With PBEsol, we obtain for CuBiHfS4 (Imma) a minimum optical phonon frequency ω_min at the Γ point (imaginary modes negative) of 38.37 cm^-1.
With r2SCAN-L, we obtain for MgRuGa (Pmmm) an E_form of -0.2 eV/atom.
With LDA, we obtain for MgScTi2N (P4/mmm) a density of states within about 0.2 eV of the Fermi energy of 0.598 states/eV per atom.
With vdW-DF-C09, we obtain for NiPt2Zn intermetallic (P4/mmm) an E_form of -0.3 eV/atom.
Calculations on Ca2SSe (R-3m) (+0.75% (0001) biaxial strain) with WC yield a computed minimum vertical band gap of 2.845 eV.
With r2SCAN, we obtain for Fe7Ni intermetallic (R-3m) a density of 8.032 g/cc, a mean nearest-neighbour distance of 2.465 Å, a lattice parameter a of 4.039 Å, a lattice parameter c of 19.74 Å and an average of the 8 shortest interatomic distances from the Ni site of 2.471 Å.
Calculations on Ga3AlSb2As2 (Amm2) with PBEsol yield an isotropic shear modulus μ (Hill approximation) of 33.66 GPa, a Hill-averaged Young's modulus of 84.83 GPa, a frequency of the highest optical mode at Γ in the computed cell of 337.7 cm^-1, a formation energy referenced to the Amm2 phases of Ga3AlSb4 and Ga3AlAs4 of 31.51 meV per atom, an isotropic Poisson ratio (VRH) of 0.260 and a Vickers hardness H_V from an empirical formula of 5.082 GPa.
With r2SCAN, we obtain for the zinc tin sulfide Zn2SnS4 (I-42m) an electron band mass of 0.27 mₑ.
Calculations on AsPS3 (Pc) with rVV10 yield a compression modulus of 21 GPa.
With MACE-MPA-0 (machine-learned potential), we obtain for V4FeCo5Al2 (I4/mmm) (remark: doubtful: it relaxed to a cell whose proportions differ from the given one's by over 8%) an E_form of -0.3 eV/atom.
With HSE06, we obtain for WCr2 intermetallic (Fd-3m) a minimum optical phonon frequency ω_min at the Γ point (imaginary modes negative) of 107.4 cm^-1.
Calculations on Ga3B4P7 (I-4m2) (pressurized to 6 GPa) with MACE-MPA-0 (machine-learned potential) yield a minimum optical phonon frequency ω_min at the Γ point (imaginary modes negative) of 70.87 cm^-1.
Calculations on Zn3Ag5Al4 intermetallic (Cm) with r2SCAN (remark: doubtful: the cell and its end members may not have kept one structure) yield a formation energy referenced to the Cmcm phases of Ag2Al and Zn2Al of -24.09 meV per atom.
Calculations on CdY2Ag intermetallic (P4/mmm) with LDA yield an average volume per atom of 23 A^3/atom.
With rVV10, we obtain for Re3S2SeTe3 (Cm) (pressurized to 6 GPa) (remark: without LO-TO splitting) a top zone-centre optical mode of 388 cm^-1.
With sX-LDA, we obtain for orthorhombic germanium selenide ([010] axis strained uniaxially by +1%) a computed minimum vertical band gap of 1.177 eV. In experiments on unstrained GeSe (Pnma), the smallest direct gap is 1.15 eV (single crystal, room-temperature absorption).
With LDA (VWN), we obtain for LaMnAs (P4/nmm) a net spin moment of 0.4 μB per atom.
With HSE03+SOC, we obtain for Cd2GeSiAs4 (I-4) a computed band-gap energy of 0.7 eV.
With SevenNet-l3i5 (machine-learned potential), we obtain for Mg2Co3Ga intermetallic (R-3m) (+2% (0001) biaxial strain) a strain energy per atom of 5.802 meV per atom and an average in-plane stress (tensile positive) of 3.240 GPa.
Calculations on ZrTiSb2O (C2/m) with r2SCAN+D3(BJ) yield a density of states within about 0.2 eV of the Fermi energy of 0.389 states/eV per atom.
Calculations on MgTi3C (Pm-3m) with PBEsol yield a computed band-gap energy of 0.0 eV.
Calculations on Ga2AlP2As (I-4m2) (-0.75% (001) biaxial strain) with PET-OMAD-S (machine-learned potential) yield an average volume per atom of 21 A^3/atom.
Calculations on the beryllium zinc sulfide Be2Zn3S5 (R3m) with PBEsol (remark: without LO-TO splitting) yield a top zone-centre optical mode of 605 cm^-1.
With r2SCAN+D3(BJ)-ATM, we obtain for Cu2CdSiS2Te2 (C2) ([001] axis strained uniaxially by -2%) a strain energy per atom of 1.375 meV per atom and a uniaxial tensile stress (negative in compression) of -0.942 GPa.